Formula; Symmetry; Functional; Bulk modulus [GPa]; expt.
Mg13Al2O16; R-3m; r2SCAN; 164; -
Mg₂TeS; I-42d, no. 122; r2SCAN; 47; -
Na₂Cd; P6₃/mmc, no. 194; r²SCAN+rVV10; 14; -
NiRh₂O₆; P4₂/mnm, no. 136; r2SCAN; 233; -
YZr36Ni11N12; Pmm2; r2SCAN; 157; -
InVO4; P-1; r²SCAN+rVV10; 64; InVO4 (Cmcm): bulk modulus 69 GPa (powder, synchrotron X-ray diffraction in a diamond-anvil cell)
ZrSiSe; I4/mmm, no. 139; r²SCAN+rVV10; 102; ZrSiSe (tetragonal P4/nmm): bulk modulus 80 GPa (298 K, Birch-Murnaghan fit, B0' = 16, high-pressure synchrotron XRD)
CaMnF4; P4/mmm; r²SCAN+U; 101; -
Sr₅Ti₄TaN₁₀; P4/n, no. 85; r2SCAN; 132; -
Hf₃Co₂Si₃; Cmcm, no. 63; r2SCAN; 178; -
Ba₂HfZrN₄; I-4, no. 82; r2SCAN; 88; -
Pa2GeO6; P-1; r2SCAN; 55; -